compound & symmetry & system & experiment & method & remark & result \\
\hline
Hf2ZrCN2 & P3m1 & - & - & HSE12s & - & DOS within ~0.2 eV of E_F 0.223 states/eV per atom \\
Sc2S2O6ClF & Pm, monoclinic & - & - & r2SCAN & doubtful & harmonic mean of the directional hole effective masses 3.259 m0 \\
K3RbCu2Sb2 & Pm & - & - & r2SCAN & - & harmonic mean of the directional hole effective masses 1.717 m0; polycrystalline shear modulus in the Voigt-Reuss-Hill approximation 8.01 GPa; Hill-averaged Young's modulus 21.06 GPa; Poisson's ratio from the Hill-averaged bulk and shear moduli 0.314; speed of sound (longitudinal, polycrystalline) 2.879 km s⁻¹ \\
CaAg4P2 & Cmmm, orthorhombic & -0.8% biaxial strain in the (001) plane & - & vdW-DF-C09 & - & DOS within ~0.2 eV of E_F 0.248 states/eV per atom; elastic strain energy 0.918 meV atom⁻¹; average in-plane stress (tensile positive) -1.089 GPa \\
2H-CuAlO2 & P63/mmc & - & volume 9.99 Å³/atom (diffraction) & PBEsol & - & volume per atom 9.9 Å3/atom \\
CuAlSe2 & P3m1 & - & CuAlSe2 (chalcopyrite, I-42d): band gap 2.71 eV & HSE06 & - & computed band-gap energy 0.16 eV \\
YZnSi & I41md, tetragonal & on the lattice of LaZnSi & - & r2SCAN & - & average nearest-neighbor distance 2.706 Å; mean distance between the yttrium site and the 12 closest atoms 3.264 Å \\
TiAg & Pmma, orthorhombic & +2.4% biaxial strain in the (010) plane, other dimensions held & - & PBEsol & without LO-TO splitting & highest Γ-point phonon frequency 204 cm-1 \\
Fr2NaH3 & I4/mmm, tetragonal & - & - & PBEsol & - & bulk modulus B_0 10 GPa \\
LiScAuIn & F-43m & - & - & PET-MAD-S 1.6 (machine-learned potential) & - & E_form -0.65 eV/atom \\
Ta2Nb2Co & I4/mmm, tetragonal & - & - & HSE06 & - & DOS within ~0.4 eV of E_F 0.635 states/eV per atom \\
Ti4CuAg & P4/mmm, tetragonal & - & - & PBEsol & - & crystallographic density D_x 6.391 g/cm^3; average nearest-neighbor distance 2.738 Å; lattice constant a 2.905 Å; unit-cell edge length c 11.17 Å; mean distance between the copper site and the 12 closest atoms 2.747 Å \\
Hf2Mo2CN2 & Imm2, orthorhombic & - & - & r2SCAN & - & volume per atom 12.3 Å3/atom \\
3C-aluminum nitride & - & - & band gap 5.4 eV (zincblende, 0 K) & GLLB-SC & - & computed band-gap energy 6.00 eV \\
lanthanum yttrium oxide (LaYO3) & P-3m1, trigonal & at 7.5 GPa & - & PET-OMat-S (machine-learned potential) & - & mean κ_lat (T = 300 K) 4.682 W m-1 K-1; κ_ph(300 K) perpendicular to the c axis 4.672 W m-1 K-1; lattice thermal conductivity parallel to c (300 K) 4.702 W m-1 K-1; average κ_L at 300 K (isotopically pure) 4.684 W m-1 K-1 \\
NdInO & P4/nmm & - & - & PBEsol & - & lattice constant a 3.984 Å; unit-cell edge length c 8.162 Å; crystallographic density D_x 7.050 g/cm^3; average nearest-neighbor distance 2.557 Å; mean separation ⟨d⟩ between neodymium and its 4 closest neighbors 2.282 Å \\
Ca2Os2Ge2C & C2/m, monoclinic & - & - & HSE06 & - & volume per atom 18.1 Å3/atom \\
Mn2CdSi & P4/mmm, tetragonal & - & - & PBEsol+DMFT & - & highest long-lived on-site d-electron moment in the paramagnetic (PM) phase 2.217 μB; largest instantaneous d-electron local moment 2.742 μB \\
SnSi7C8 & P-4m2, tetragonal & - & - & PBEsol & - & E_form -0.10 eV/atom \\
FeGa2O4 & P-3m1, trigonal & - & - & TASK & - & magnetic moment per atom 0.60 μB per atom \\
Mo4SnPN2 & P-6m2, hexagonal & - & - & HSE06 & - & volume per atom 13.7 Å3/atom \\
Ca2HgO3 & R-3m & - & - & LDA & - & volume per atom 15.2 Å3/atom \\
ScTiB4 & P6/mmm, hexagonal & - & - & PBEsol & - & frequency of the lowest Γ-point optical mode (negative values denote imaginary frequencies) 289.7 cm-1; electron-phonon coupling constant λ 0.231; average distance an electron travels between collisions at 300 K 18.42 nm \\
TiSiC2 & Pmn21 & - & - & HSE06 & doubtful: it includes the strain energy of another functional's geometry & E_form -0.19 eV/atom \\
ZnHgSi2O6 & R3 & - & - & SevenNet-l3i5+D3(BJ) (machine-learned potential) & - & polycrystalline shear modulus in the Voigt-Reuss-Hill approximation 95.23 GPa; Hill-averaged Young's modulus 252.4 GPa; elastic constant C11 450.0 GPa; elastic constant C12 204.0 GPa; elastic constant C13 129.2 GPa; elastic constant C33 368.8 GPa \\
Sb3Se2 & R-3m, rhombohedral & -3.6% biaxial strain in the (0001) plane & - & LDA & doubtful & elastic strain energy 14.44 meV atom⁻¹ \\
MgFe2SiP & I4mm, tetragonal & - & - & vdW-DF2 & - & volume per atom 14.2 Å3/atom \\
Ge2Sn & I-4m2, tetragonal & - & - & r2SCAN & - & crystallographic density D_x 5.458 g/cm^3; average nearest-neighbor distance 2.572 Å; lattice constant a 4.226 Å; unit-cell edge length c 17.98 Å; mean distance between the tin site and the 4 closest atoms 2.630 Å \\
LaYRu2Co2B4 & C222, orthorhombic & +1.5% uniaxial strain along [100], other dimensions held & - & r2SCAN+SOC & - & DOS within ~0.2 eV of E_F 0.236 states/eV per atom; elastic strain energy 3.128 meV atom⁻¹; σ (uniaxial, tension positive) 4.755 GPa \\
Sc2Ga3N5 & Imm2 & - & - & PET-MAD-S 1.6 (machine-learned potential) & without LO-TO splitting & highest Γ-point phonon frequency 688 cm-1 \\
Ta4WV & P4/mmm, tetragonal & - & - & PBEsol & - & volume per atom 16.5 Å3/atom \\
ZnHgC4N4Se3S & P1, triclinic & - & - & MACE-MPA-0 (machine-learned potential) & doubtful: it relaxed to a cell whose proportions differ from the given one's by over 8% & bulk modulus B_0 8 GPa \\